DFT results

r2SCAN gives SiTe₄Y₄ [I4/m] (remark: the magnetic order is undecided) a magnetic moment of 0.0 μB/atom.

r²SCAN+rVV10 predicts that BaO₆SrTe₂ [P2₁] has a magnetic moment of 0.0 μB/atom.

r2SCAN predicts that a Cu₂K₄STe₂(1 1 0) slab [C2/c] has a surface energy of 0.3 J/m2.

r2SCAN predicts that the (10-11) surface of CaCu3 [R-3m] has a work function of 2.8 eV.

r2SCAN predicts that alpha-strontium metatantalate has a volume of 13 Å³/atom. As measured, SrTa2O6 (Pnma) has a volume of 13.12 Å³/atom (diffraction).

r²SCAN+rVV10 predicts that As₂GeTe₅ [Pnma] has a density of 4.80 g/cm³, an energy above competing phases of 81 meV/atom, a cohesive energy of 2.78 eV/atom and a states at Fermi level of 0.03 per eV per atom.

r²SCAN+rVV10 predicts that F₃GeTl [R3m] has a volume of 18 Å³/atom.

the study of adsorption in HSE06+D4 (starting from r²SCAN's structures) gives the (1 0 0) surface of PdF₂ (palladium(II) fluoride) [P2₁/c] (slab: large) an adsorption energy of CO by HSE06+D4 of -0.25 eV.

r2SCAN predicts that CuPt₂ [P-3m1] has a magnetic moment of 0.0 μB/atom.

PBEsol predicts that AlCaCuLi [F-43m] has a bulk modulus of 53 GPa.

derived from HSE06, and from the study of self-trapping (r²SCAN, with the carrier's self-interaction removed), with any spin-orbit correction predicts that AgB₃O₅ [Pna2₁] has a calculated band gap, with any spin-orbit shift, less the depth of the self-trapped hole's level of 3.09 eV.

r²SCANh predicts that Ag7Cu8GaAl16S32 [Cm] has a formation energy of -0.9 eV/atom.

r2SCAN predicts that the (110) surface of Ca2PbSnSi2O10 [P-1] has an ionization potential of 6.9 eV.

r2SCAN predicts that Li₂N₅Ti₄ [P-3m1] has a volume of 9 Å³/atom.

r2SCAN gives the (110) surface of TaNb11Si11B [Imm2] a surface energy of 1.6 J/m2.

r2SCAN gives KNb₈O₁₄ [P-3m1] a magnetic moment of 0.0 μB/atom.

HSE06 gives As₈In₉RbTe₂ [P-4m2] a calculated least direct gap of 0.50 eV.

r2SCAN predicts that an AgB₈Hf₂In₅O₂₄(0 1 1) slab [P-1] has a surface energy of 0.9 J/m2.

r²SCAN+U+rVV10 gives the (010) surface of TiO(NO3)2 [Fdd2] a surface energy of 0.3 J/m2.

HSE06 predicts that ordered BeSe₀.₅S₀.₅ [P6₃mc] has a volume of 16 Å³/atom.

r2SCAN predicts that MgN₆Sc₄Zr [C2/m] has a volume of 11 Å³/atom.

r2SCAN predicts that a neutral Co vacancy in CoNiPt2 [P4/mmm] has a change of the net moment by a vacancy of -1.76 μB.

r2SCAN gives Ge₄Hf₈PdTe₈ [P3m1] a density of 8.58 g/cm³, an energy above competing phases of 75 meV/atom, a cohesive energy of 5.04 eV/atom and a states at Fermi level of 0.27 per eV per atom.

r²SCANh predicts that Bi₁₂In₁₉IrO₄₈ [P-1] has a calculated band gap of 2.3 eV.